Computed values

DD-RSH-CAM predicts that BaCdAsF (P4/nmm) (+0.75% uniaxial strain along [001]) has a calculated minimum vertical band gap of 1.943 eV.

hybrid DFT (HSE06) predicts that KNiCl3 (Pm-3m) (on the lattice of KHgCl3) has a K$_0$ of 10 GPa.

hybrid DFT (HSE06) gives PbHg$_2$Zn$_3$Se$_6$ (Pmm2, No. 25) a D$_{calc}$ of 6.421 g cm⁻³, a mean nearest-neighbour distance of 2.572 Å, a lattice parameter along the a axis of 4.206 Å, a unit-cell parameter b of 4.213 Å, a lattice parameter c of 18.66 Å and a Pb-site bond length averaged over the 4 nearest neighbours of 2.930 Å.

CHGNet 0.3.0 (machine-learned potential) gives Mn$_4$FeRu$_3$Ni$_4$Ga$_4$ (P$\bar{4}$3m, No. 215) (ε_[111] = +1.5%, uniaxial) a strain energy of 0.523 meV/atom and a uniaxial stress (tension positive) of 1.574 GPa.

DFT-PBEsol gives Sc$_2$FeCo$_3$ (R$\bar{3}$m, No. 166) (biaxially strained by +1.6% in the (0001) plane) (remark: doubtful) a lattice parameter c of 11.31 Å and an ε$_{zz}$ (z normal to the (0001) plane) of -0.835 %.

PET-OMat-S (machine-learned potential) predicts that Pd$_2$B (Pnnm, No. 58) has a volume per atom of 13 Å³/atom. Experiment gives it a volume of 12.47 Å³/atom (diffraction).

LC-ωPBE gives KTlAu$_2$I$_4$ (I222, No. 23) a calculated band gap of 8.0 eV.

DFT-PBEsol predicts that V5MnFe4 (P4/mmm) has a lowest zone-center optical phonon frequency (negative if imaginary) of 73.28 cm-1.

r2SCAN-L gives Pt6InAl (P4/mmm) a near-Fermi-level density of states (DOS, window half-width ≈ 0.2 eV) of 0.764 states/eV per atom.

DFT (r2SCAN) predicts that CaNbS$_3$ (Pm$\bar{3}$m, No. 221) (fixed SrNbS$_3$ cell) has a calculated band gap of 0.0 eV.

rMS-RPBEl predicts that CeCoNiAs2 (P4/nmm) (-3.6% uniaxial strain along [110]) has a near-Fermi-level density of states (DOS, window half-width ≈ 0.2 eV) of 0.654 states/eV per atom.

SCAN+rVV10 predicts that C$_3$H$_8$ClNO$_4$ (P2$_1$/c, No. 14) (at p = 1 GPa) has a volume per atom of 8 Å³/atom. Experimentally, C3H8ClNO4 (P21/c) at ambient pressure has a volume of 9.71 Å³/atom (293 K, diffraction).

hybrid DFT (HSE06) gives Mg$_2$Au$_2$Ga (Immm, No. 71) a calculated band gap of 0.0 eV.

r2SCAN+D3(BJ) predicts that C$_7$H$_6$ClN$_3$O$_4$S$_2$ (P1, No. 1) (+1.5% (001) biaxial strain, out-of-plane dimension fixed) has a strain energy of 0.452 meV/atom and a mean in-plane normal stress in the tension-positive convention of 0.527 GPa.

DFT-PBEsol predicts that Cd$_2$BO$_3$F (R$\bar{3}$c, No. 167) has an elastic stiffness c33 of 62.39 GPa, an elastic stiffness c44 of 2.11 GPa and a Poisson's ratio (Hill) of 0.437.

SCAN+rVV10 predicts that CrHfF6 (I4/mmm) (spins alternating (101) planes) (remark: doubtful: it includes the strain energy of another functional's geometry) has an E − E(FM start) of -0.79 meV per Cr atom.

r2SCAN+rVV10 predicts that cubic perovskite lead metastannate (remark: doubtful) has a directionally averaged hole effective mass (harmonic mean) of 1.416 m₀.

evGW0@PBEsol gives GaAl$_4$AsSb$_4$ (Imm2, No. 44) a calculated band gap of 1.4 eV.

DFT (r2SCAN) gives YNiSb (F$\bar{4}$3m, No. 216) (biaxially strained by -1.6% in the (001) plane) (remark: doubtful) an average electron effective mass of 0.77 m₀.

MACE-MPA-0 (machine-learned potential) predicts that CuInHf$_2$O$_6$ (R3, No. 146) has a lowest zone-center optical phonon frequency (negative if imaginary) of 82.18 cm-1.

DFT-PBEsol gives RbTaP$_2$O$_8$ (C2/m, No. 12) (ε_[001] = +1%, uniaxial) (remark: doubtful) an average electron effective mass of 1.20 m₀.

hybrid DFT (HSE06) predicts that Tm3PbC (Pm-3m) has a magnetic moment of 1.2 Bohr magnetons per atom.

DFT (r2SCAN) gives SrCaPd8Sn4 (I422) an enthalpy of formation of -0.7 eV/atom.

TM gives titanium (R$\bar{3}$m, No. 166) (ε_[1$\bar{1}$00] = +0.8%, uniaxial) a near-Fermi-level density of states (DOS, window half-width ≈ 0.2 eV) of 1.195 states/eV per atom and an avg. Fermi velocity v$_F$ of 2.766 10⁵ m/s.